Computed values

formula  symmetry  system  expt.  theory  remark  result
SnS2  -  ultrathin sheet  -  LDA  -  lowest optical-branch frequency at the BZ center (negative for an imaginary mode) 200.5 cm-1
tetragonal LaCrCl2F4  #139  opposite spins on successive (110) layers  -  PBEsol+U  -  highest spin moment of any atom 2.880 Bohr magnetons
orthorhombic OF2  #62  -  -  rev-vdW-DF2  doubtful: the pseudopotential, basis or grid may have caused an error  direction-averaged hole mass m_h (harmonic mean) 5.059 mₑ
Sn6SSeTe4  Cm  -  -  GW (G0W0 from r2SCAN)  doubtful  computed band gap 0.27 eV
CrPt4Ni3  I4/mmm  -2.4% uniaxial strain along [001]  -  TM  -  DOS near E_F (about ±0.2 eV) 1.147 states/eV per atom; spin polarization near E_F -15.90 %; highest spin moment of any atom 2.281 Bohr magnetons
Chevrel-phase NpMo6Se8  #148  biaxially strained by +1.5% in the (0001) plane  -  GGA-PBEsol  -  out-of-plane strain normal to (0001) -0.786 %
InB3N2P2  -  ultrathin sheet  -  HSE  doubtful  E_vac − E_VBM 5.45 eV
tetragonal CaMgAuSi2  #119  -  -  GGA-PBEsol  -  C33 169.9 GPa; C44 55.26 GPa; Poisson's ratio from the Hill-averaged bulk and shear moduli 0.248; longitudinal wave speed c_L in a polycrystal 5.114 km s⁻¹; speed of sound (shear waves, polycrystal) 2.961 km s⁻¹; Debye characteristic temperature from elastic data 366.4 K
orthorhombic PdPt2AgO6  #65  +2.4% biaxial (001) strain at constant perpendicular cell length  -  r²SCAN  -  R(589 nm) 37.24 %; refractive index at 589 nm 3.592; k (589 nm) 1.345; refractive index at 193 nm 1.524; k (193 nm) 1.486
trigonal WMoAs2Br2  #156  -  -  LDA  -  electron effective mass 0.40 mₑ
orthorhombic SrV10O15  #64  +3% strain applied along the [010] axis  -  r²SCAN  doubtful; without LO-TO splitting  highest phonon wavenumber at q = 0 (without LO–TO splitting) 616 cm-1
tetragonal Ta2Mo3  #139  -  -  mBEEF  -  DOS near E_F (about ±0.2 eV) 0.483 states/eV per atom
tetragonal La2ZrN2Se2  #139  -  -  PET-OMat-S+D3(BJ) (machine-learned potential)  without LO-TO splitting  highest phonon wavenumber at q = 0 (without LO–TO splitting) 543 cm-1
orthorhombic PbHg2STe2  #44  -  -  PET-OMat-S (machine-learned potential)  -  formation energy from the elements -0.18 eV/atom
monoclinic Fe8P2Sb5As  #8  -  -  GGA-PBEsol  doubtful  average distance from the Fe site to the atoms in its nearest-neighbour shell 2.527 angstrom
tetragonal SnGe2SiS8  #81  -  -  MACE-MPA-0 (machine-learned potential)  -  compression modulus 22 GPa
rhombohedral Ru3Ir2Ni2  #166  +2% biaxial (10-10) strain at constant perpendicular cell length  -  MACE-MPA-0 (machine-learned potential)  -  strain energy 19.81 meV atom⁻¹; average in-plane stress (tensile positive) 11.20 GPa
trigonal ordered Si0.25Ge0.75  #156  -  -  r²SCAN  -  volume 22.1 Å3/atom
C5H5ClISb  P21/m  -  -  r2SCAN+D3(BJ)  -  average distance from the Sb site to the atoms in its nearest-neighbour shell 2.048 angstrom
rhombohedral GaAl3P3Sb  #160  -  -  HISS+SOC  -  C13 42.82 GPa; C33 169.3 GPa; C44 44.88 GPa; Poisson's ratio from the Hill-averaged bulk and shear moduli 0.252; Vickers hardness (empirical model) 7.561 GPa; longitudinal wave speed c_L in a polycrystal 6.648 km s⁻¹
monoclinic Mg2PbSnSe4  #10  -  -  HSE  -  volume 24.4 Å3/atom
tetragonal Ba2NbO4  #139  -  -  r²SCAN  -  unit cell dimension a 4.107 angstrom; lattice parameter c 13.36 angstrom; ρ_calc 6.361 g/cc; average nearest-neighbor distance 2.231 angstrom
tetragonal HfOs4Zn2Ge  #123  -  -  MACE-MPA-0 (machine-learned potential)  -  polycrystalline shear modulus in the Voigt-Reuss-Hill approximation 98.49 GPa; Young's modulus (Voigt–Reuss–Hill average) 260.6 GPa; C11 368.5 GPa; C12 150.7 GPa; C13 196.2 GPa; C33 396.7 GPa
tetragonal Mg2HfZrRh2Ga2  #115  P-4m2-ordered, unlike-pair fraction 67%  -  WC  doubtful: it includes the strain energy of another functional's geometry  energy difference ΔE with respect to the P-4m2 arrangement having 100% dissimilar-atom pairs 54.12 meV atom⁻¹
NaAg2AlCl6  R3  +1.6% biaxial strain in the (10-10) plane  -  GGA-PBEsol  -  direction-averaged hole mass m_h (harmonic mean) 3.563 mₑ; strain energy 0.855 meV atom⁻¹; average in-plane stress (tensile positive) 0.613 GPa
orthorhombic YCo  #63  -3% strain applied along the [100] axis  -  TPSS  -  DOS near E_F (about ±0.2 eV) 0.991 states/eV per atom; average v_F 1.710 10⁵ m/s
Ba2In2O5  Ima2  +0.5% biaxial strain in the (001) plane  unstrained Ba2In2O5 (Ima2): volume = 16.97 Å³/atom (diffraction)  PET-OMat-S (machine-learned potential)  -  volume 17.8 Å3/atom
tetragonal GaAsS4  #82  -  -  PET-OMat-S (machine-learned potential)  -  lowest optical-branch frequency at the BZ center (negative for an imaginary mode) 77.34 cm-1
monoclinic TiPtRu2Si4  #6  -  -  r²SCAN  -  DOS near E_F (about ±0.2 eV) 0.202 states/eV per atom
monoclinic LiCdInSe3  #8  -  -  HSEsol  -  computed band gap 1.89 eV
triclinic HfZrMo2O10  #2  -  -  BEEF-vdW  doubtful: it includes the strain energy of another functional's geometry  formation energy from the elements -2.63 eV/atom
Ni5Al6  Immm  -  -  PET-OMat-S (machine-learned potential)  -  formation energy from the elements -0.62 eV/atom